Simulation summary

compound  symmetry  case  experiment  method  remark  result
ruthenium cobalt silicide RuCoSi  P4/nmm, tetragonal  -  -  vdW-DF-C09  -  density of states within about 0.2 eV of the Fermi energy 1.357 states/eV per atom; largest atomic spin magnetic moment 0.001 μ_B
ordered PtSSe0.5Te0.5  Cm, monoclinic  -  -  DFT (LDA)  -  density of states within about 0.2 eV of the Fermi energy 0.242 states/eV per atom
Hf3Rh2PdAl3  P-62m  -3% biaxial strain in the (0001) plane  -  DFT-r2SCAN  -  density of states within about 0.2 eV of the Fermi energy 0.466 states/eV per atom; average of the two in-plane principal stresses (tension taken as positive) -4.837 GPa
Hf2NiRh  P4/mmm  -  -  DFT (LDA)  -  density of states within about 0.2 eV of the Fermi energy 0.919 states/eV per atom
Ni-Au-In compound Ni2AuIn2  P3m1, trigonal  under 8 GPa pressure  -  r2SCAN+SOC  -  density of states within about 0.2 eV of the Fermi energy 0.474 states/eV per atom
neptunium palladium silicide NpPd2Si2  I4/mmm, tetragonal  -  -  DFT (LDA)  not the ground state  density of states within about 0.2 eV of the Fermi energy 2.084 states/eV per atom; spin polarisation of the electronic states near the Fermi level 65.83 %; largest atomic spin magnetic moment 3.337 μ_B
Rh-Co-Ag-Cu compound RhCo3Ag3Cu  P-4m2, tetragonal  -1.5% (110) biaxial strain  -  DFT-r2SCAN  -  density of states within about 0.2 eV of the Fermi energy 0.773 states/eV per atom; spin polarisation of the electronic states near the Fermi level -66.86 %; largest atomic spin magnetic moment 2.058 μ_B
palladium telluride PdTe5  C2/m, monoclinic  +2% (001) biaxial strain  -  v2-sregTM  -  density of states within about 0.2 eV of the Fermi energy 0.138 states/eV per atom
triiron silicide  Fm-3m, cubic  -  ordered moment = 1.35 μB (DO3 ordered, for Fe, polarized neutron diffraction)  DFT-r2SCAN  -  density of states within about 0.2 eV of the Fermi energy 0.656 states/eV per atom; average band velocity magnitude at EF 4.441 10⁵ m/s; spin polarisation of the electronic states near the Fermi level -45.80 %; largest atomic spin magnetic moment 2.713 μ_B
MoGeO2  P3m1  on the lattice of MoSnO2  -  DFT (LDA)  -  density of states within about 0.2 eV of the Fermi energy 0.419 states/eV per atom; average band velocity magnitude at EF 4.969 10⁵ m/s
titanium molybdenum tantalum silicide TiMo2TaSi4  Pmm2, orthorhombic  -  -  LAK  doubtful  density of states within about 0.2 eV of the Fermi energy 0.388 states/eV per atom
Ca-Ir-Sn compound CaIrSn2  Cmcm, orthorhombic  -  -  DFT-r2SCAN  -  density of states within about 0.2 eV of the Fermi energy 0.349 states/eV per atom
Zr-Mo compound ZrMo3  Immm, orthorhombic  -  -  mBEEF  -  density of states within about 0.2 eV of the Fermi energy 0.609 states/eV per atom; average band velocity magnitude at EF 5.955 10⁵ m/s
La-Ag-Ga compound La2AgGa  Fm-3m, cubic  in the La2AgSi lattice  -  DFT-r2SCAN  -  density of states within about 0.2 eV of the Fermi energy 0.900 states/eV per atom; average band velocity magnitude at EF 2.670 10⁵ m/s; polycrystalline shear modulus in the Voigt-Reuss-Hill approximation 19.43 GPa; Young's modulus E in the Hill approximation 52.74 GPa; elastic modulus C11 76.97 GPa; elastic modulus C12 53.90 GPa
Sb3Se4  R-3m  -3.6% uniaxial strain along [11-20], other dimensions held  -  TASK  -  density of states within about 0.2 eV of the Fermi energy 0.359 states/eV per atom
NaAlSi  P4/nmm  -  -  DFT-r2SCAN  -  density of states within about 0.2 eV of the Fermi energy 0.105 states/eV per atom